Simulation summary

[r²SCAN+rVV10] Be-alloyed rock-salt MgO containing 3 Be in place of Mg per 16 formula units, single stress-free SQS cell, P1, axes apc ≤ bpc ≤ cpc (remark: not checked against measurements): unit cell parameter a = 4.147 Å, b = 4.166 Å, unit-cell dimension c = 4.172 Å, volume per f.u. = 18.01 Å^3, largest deviation of α, β or γ from 90° = 0.4 deg
[PBEsol] HfO2 (polar orthorhombic Pca2₁) doped with Be on 3.12% of the cation sublattice and charge-balanced by vacancies on 1.56% of O sites, (001) layer biaxially strained by -2%, one Hf31BeO63 quasirandom cell, no configurational averaging (remark: not checked against measurements): a lattice parameter = 5.125 Å, lattice parameter b = 4.932 Å, cell length c = 5.102 Å
[r²SCAN+rVV10] charge-compensated La/Ce co-doped polar orthorhombic HfO2 (Pca2_1) with La on 12.5% and Ce on 6.25% of cation sites and vacancies on 3.12% of O sites, unstressed, disorder represented by a single Hf26La4Ce2O62 quasirandom cell (remark: not checked against measurements; the polar phase is strongly distorted): a lattice parameter = 5.266 Å, lattice parameter b = 5.150 Å, cell length c = 5.154 Å
[r²SCAN] CaRhIn [Pnma], c > a > b: unit-cell parameter a = 7.295 Å, b = 4.341 Å, cell length c = 8.263 Å; vs experimental value: a = 7.3, b = 4.331, c = 8.288 Å (cell quoted from ICSD entry 410841, on the paper's own axes)
[LDA] polar orthorhombic (Pca21) ZrO2 with Y on 6.25% of the cation sites and compensating vacancies on 1.56% of the O sites, stress-free, one quasi-random Zr30Y2O63 cell: a lattice parameter = 5.220 Å, lattice parameter b = 5.032 Å, cell length c = 5.060 Å
[PBEsol] SrTiO3 in its perovskite form, (111) film at 0% biaxial strain, space group Cc, pseudocubic axes a ≤ b ≤ c (remark: not checked against measurements; its symmetry isn't settled): unit cell parameter a = 3.892 Å, b = 3.892 Å, unit-cell dimension c = 3.892 Å, volume per f.u. = 58.94 Å^3, mean metal–anion–metal bridging angle between octahedra = 170.4 deg
[PBEsol] HfO2 (polar orthorhombic Pca2₁) doped with Sr on 6.25% of the cation sublattice and charge-balanced by vacancies on 3.12% of O sites, (111) layer biaxially strained by -2%, one Hf30Sr2O62 quasirandom cell, no configurational averaging (remark: not checked against measurements): a lattice parameter = 5.216 Å, lattice parameter b = 4.997 Å, cell length c = 5.073 Å
[PBEsol] zincblende Al0.67Sc0.33N with 8.33% of the cations replaced by Mg and 8.33% of the anions by O, unstressed, disorder represented by a single Al28Sc16Mg4N44O4 quasirandom cell (remark: not checked against measurements): a lattice parameter = 4.552 Å
[r²SCAN] body-centered cubic Rb: unit-cell parameter a = 5.746 Å; vs experimental value: a = 5.705 Å (bcc, 293 K)
[r²SCAN] Ni2TaAl [Fm-3m] (remark: the lattice has imaginary phonons at 295 K in one or more functionals): unit-cell parameter a = 5.9359 Å; vs experimental value: a = 5.949 Å (Cu2MnAl type)
[r²SCAN] polar orthorhombic (Pca21) HfO2 with Al on 6.25% of the cation sites and compensating vacancies on 1.56% of the O sites, (001) film at -1% biaxial strain, one quasi-random Hf30Al2O63 cell (remark: not checked against measurements): a lattice parameter = 5.191 Å, lattice parameter b = 4.960 Å, cell length c = 5.076 Å
[r²SCAN+rVV10] rock salt Al0.75Sc0.25N with Mg on 12.5% of the cation sites and compensating vacancies on 4.17% of the N sites, stress-free, one quasi-random Al30Sc12Mg6N46 cell (remark: not checked against measurements): a lattice parameter = 4.215 Å